Computed values

Experimentally, K2Mo3O10 (C2/c) has a static permittivity of 5.6 (ceramic, microwave, sintered at 520 C). We ran GGA-PBE on K2Mo3O10 (C2/c) and found that its static dielectric constant is 10.9. In the lab, Th3Si2 (P4/mbm) shows a = 7.835, c = 4.154 Å (diffraction). When Th3Si2 (P4/mbm, tetragonal) is calculated with AM05, the a is 7.751 Å and the c is 4.107 Å. Experiment gives TiNiSb (F-43m) a = 5.872 Å (diffraction). When TiNiSb (F-43m) is calculated with HSE06+D3, the a is 5.818 Å. As measured, Ba4Ag3Ge20 (Pm-3n) has a volume of 23.59 Å³/atom (diffraction). We ran vdW-DF3-opt2 on Ba4Ag3Ge20 (Pm-3n, cubic) and found that its cell volume per atom is 23.9 Å^3/atom. In the lab, HgSe (F-43m) shows a shear modulus of 14.8 GPa (isotropic average of measured elastic constants), a Poisson's ratio of 0.361 (isotropic average of measured elastic constants), a C11 of 61 GPa (300 K) and a C12 of 51.05 GPa (0 K, 10 MHz ultrasonic pulse-echo). We ran OFR2 on tiemannite (mercury(II) selenide) and found that its isotropic modulus of rigidity is 13.0 GPa, its isotropic Young's modulus is 36.0 GPa, its Poisson's ratio (polycrystalline average) is 0.383, its C11 is 60.0 GPa, its C12 is 46.7 GPa and its C13 is 46.7 GPa. In experiments on CdSe (α (hexagonal), P63mc), the formation enthalpy is -136 kJ/mol (298 K). When zinc-blende CdSe (F-43m) is calculated with HSE06+D3, the formation energy from the elements is -0.69 eV/atom. In the lab, PdGa (P213) shows a formation enthalpy of -143 kJ/mol (give or take 0.024, by high-temperature direct synthesis calorimetry). We ran SCAN on PdGa (P2_13, cubic) and found that its formation energy from the elements is -0.67 eV/atom. We ran BLYP on terbium iron garnet (TbIG) and found that its isotropic modulus of rigidity is 65.4 GPa, its isotropic Young's modulus is 169 GPa, its Poisson's ratio (polycrystalline average) is 0.296, its C11 is 223 GPa, its C12 is 95.6 GPa and its C13 is 95.6 GPa.